Simulation summary

At the GGA-PBEsol level, OsNaO3 in No. 62 shows a formation enthalpy of -1.32 eV atom⁻¹.

According to r2SCAN+D3, tetragonal sodium tetrathiophosphate has a formation enthalpy of -1.08 eV atom⁻¹.

According to r2SCAN+D3, Al5Co2 in No. 194 has a formation enthalpy of -0.42 eV atom⁻¹. Experiment gives Al5Co2 (P63/mmc) a formation enthalpy of -290 kJ/mol, or -0.43 eV/atom (experimental value quoted from de Boer et al.).

At the GGA-PBE level, Li2Mo2O11Se2 in No. 31 shows a formation enthalpy of -1.62 eV atom⁻¹.

At the PBE0 level, ZnDyCsTe3 in No. 63 shows a formation enthalpy of -1.32 eV atom⁻¹.

At the r²SCAN level, Pb2O3 in P21/c shows a formation enthalpy of -1.09 eV atom⁻¹. When it is measured, the formation enthalpy is -491.7 kJ/mol (298 K).

According to PBE0, CrSc3O6 in No. 148 has a formation enthalpy of -3.42 eV atom⁻¹.

At the r2SCAN, corrected for spin-orbit coupling level, cerium tritelluride in No. 63 shows a formation enthalpy of -1.17 eV atom⁻¹.

According to rVV10, euclase (BeAlSiO5H) has a formation enthalpy of -2.70 eV atom⁻¹. Measurements on it find a formation enthalpy of -2.9169 eV/atom (euclase, 298 K).

At the revTPSS level, TlCl in Pm-3m shows a formation enthalpy of -0.97 eV atom⁻¹. Experimentally, it has a formation enthalpy of -204.1 kJ/mol (298 K).

According to PBE0, calcium diiodide in No. 164 has a formation enthalpy of -1.83 eV atom⁻¹. As measured, CaI2 (P-3m1) has a formation enthalpy of -533.5 kJ/mol (single crystal, 298 K).

At the vdW-DF2 level, RhCeAs in No. 62 shows a formation enthalpy of -1.08 eV atom⁻¹.